Calculations on cooperite (platinous sulfide) with DFT (LDA) yield a calculated energy band gap of 0.5 eV. Experiment gives it a band gap of 0.64 eV (thermal gap).

With HSE06@PBE, we obtain for the hexagonal cadmium(II) telluride (10-10) surface (film thickness 12.1 Å) a calculated energy band gap of 1.8 eV. Measurements on CdTe (P63mc) find a band gap of 1.47 eV (film, UV-Vis absorption).

Calculations on the alpha-gallia (0001) surface (R-3c) (film thickness 4.5 Å) with HSE06@PBE yield a calculated energy band gap of 4.1 eV. As measured, bulk Ga2O3 (α, corundum, R-3c) has a band gap of 5.1 eV.

With HSE06@PBE, we obtain for a 2D sheet of In2SSe (R3m) (2L) a calculated energy band gap of 1.9 eV.